compound & symmetry & case & functional & remark & formation enthalpy [eV atom⁻¹] & lab value \\
\hline
monoclinic titanium manganese lead silicide (TiMnPb$_{2}$Si$_{2}$) & C2/m, #12 & - & PBE & doubtful: it includes the strain energy of another functional's geometry & 0.25 & - \\
cubic ordered Mg$_{0.5}$Zn$_{0.5}$In$_{2}$O$_{4}$ & F$\bar{4}$3m, #216 & - & BLYP & doubtful: it includes the strain energy of another functional's geometry & -1.80 & - \\
cubic trisilver arsenate & P$\bar{4}$3n, #218 & - & rSCAN & doubtful: it includes the strain energy of another functional's geometry & -0.77 & formation enthalpy -634 kJ/mol (at 298 K) \\
orthorhombic Al$_{2}$AsB$_{4}$P$_{5}$ & Pmm2, #25 & - & r2SCAN & - & -0.30 & - \\
trigonal CGeSiZr & P3m1, #156 & - & vdW-DF-cx & doubtful: it includes the strain energy of another functional's geometry & -0.11 & - \\
tetragonal potassium gadolinium tin oxide (KGdSn$_{2}$O$_{6}$) & P4/mmm, #123 & - & PBEsol & - & -2.16 & - \\
rhombohedral iridium cobalt silicide (IrCoSi$_{4}$) & R$\bar{3}$m, #166 & - & PBEsol & - & -0.55 & - \\
cubic cadmium(II) selenide & Fm$\bar{3}$m, #225 & started as Pnma & r2SCAN+D4 & - & -0.65 & CdSe (hexagonal, P63mc): formation enthalpy -144.8 kJ/mol (298 K) \\